Calculated properties

| Formula | Symmetry | Method | Calculated band-gap energy [eV] | experiment |
|---|---|---|---|---|
| Br7GaS | Pc, no. 7 | HSE | 3.10 | - |
| Hf3SiO8 | P-43m | DD-RSH-CAM with spin-orbit coupling | 7.22 | - |
| Al3BN4 | Cm, no. 8 | HSE | 5.32 | - |
| LiHg2AlSe4 | I-4 | DD-RSH-CAM with spin-orbit coupling | 2.18 | - |
| Ba2Cd2Cu2S5 | C2/m, no. 12 | HSE | 2.27 | band gap = 2.21 eV (UV-vis diffuse reflectance) |
| Ag24CoP24S23 | P1, no. 1 | r²SCAN | 0.25 | - |
| diaspore (AlO(OH)) | Pnma | r²SCAN+rVV10 | 6.63 | - |
| CaIn2Ni | Cmcm, no. 63 | r²SCAN | 0.00 | - |